First-principles data

According to DFT-PBE, orthorhombic MoAg in Cmmm (+2% biaxial strain in the (100) plane, other dimensions held) has an avg. NN distance r_NN of 2.691 Å and a shortest Ag–neighbor distance in the first coordination shell of 2.691 Å.
According to rSCAN, rocksalt PbSe in Fm-3m has a modulus of rigidity (Hill average) of 29.73 GPa, an aggregate Young's modulus Y (VRH) of 74.81 GPa, a C11 of 128.2 GPa, a C12 of 13.26 GPa, a C44 of 18.50 GPa and a Hill-averaged Poisson ratio of 0.258. Measurements on it find a shear modulus of 26.2 GPa (isotropic average of measured elastic constants), a Young's modulus of 66.9 GPa (clausthalite), a C11 of 124 GPa (cubic), a C12 of 19.3 GPa (300 K), a C44 of 15.9 GPa (300 K) and a Poisson's ratio of 0.27 (polycrystal).
At the DFT-PBE level, CdZnBi4 in F222 shows a V/N of 33.7 Å^3/atom.
According to PET-OMat-S (machine-learned potential), monoclinic CdMnS2 in Cm has a formation energy per atom of -0.60 eV per atom.
According to PBE+D3(BJ), trigonal VZrSSe3 in P3m1 has a formation energy per atom of -1.06 eV per atom.
At the PET-MAD-S 1.6+D3(BJ) (machine-learned potential) level, tetragonal PbZnGeSe4 in I-4 (remark: without LO-TO splitting) shows a highest optical phonon frequency at Γ of 270 cm^-1.
According to DFT-PBEsol, an isolated sheet of WSeTe has an a-axis lattice constant of 3.378 Å, an avg. NN distance r_NN of 2.591 Å, a thickness excluding van der Waals radii of 3.489 Å, a shortest Te–neighbor distance in the first coordination shell of 2.699 Å and a distance from Te to its farthest first-shell neighbor of 2.699 Å.
According to hybrid DFT (HSE06), trigonal Ba3CdSb2O9 in P-3m1 has a calculated minimum direct band gap of 1.672 eV.
At the DFT-PBE level, tetragonal ordered ZnS0.5Te0.5 in P-4m2 (-3% biaxial strain in the (001) plane) shows a lowest optical-branch frequency at the BZ center (negative for an imaginary mode) of 70.80 cm^-1.
At the DFT-PBEsol level, Cu3Au-type Ni3Pt shows a net magnetic moment μ of 0.58 μB per atom. Experimentally, it has a saturation moment per atom of 0.415 μB (Cu3Au type, 0 K, ordered state).
According to DFT-PBE, rhombohedral Li2VNbO6 in R-3 (on the lattice of Li2TaNbO6) (remark: doubtful) has a m_h* (harmonic average over directions) of 2.576 m₀.
According to DFT-PBE, wurtzite BeO (+0.5% biaxial strain in the (0001) plane) has a V/N of 7.0 Å^3/atom. When unstrained BeO (P63mc) is measured, the volume is 6.90 Å³/atom (diffraction).
At the DFT-PBEsol level, rhombohedral Cs4HfSnCl12 in R-3m (-3% biaxial strain in the (10-10) plane) shows an E_strain of 4.853 meV/atom and a ⟨σ_∥⟩ (tension positive) of -0.813 GPa.
According to SCAN, PdNi in P-6m2 (remark: doubtful: the cells may be in different spin or electronic states, so their differences needn't come from the stated change) has a net magnetic moment μ of 0.62 μB per atom.
At the LAK level, tetragonal ZrWO5 in I4mm shows a m_e* of 0.49 m₀.
According to LDA (VWN), hexagonal GaS in P6_3/mmc has a density of states within about 0.2 eV of the Fermi energy of 0.283 states/eV per atom and an average electron speed at the Fermi level of 8.322 10⁵ m/s.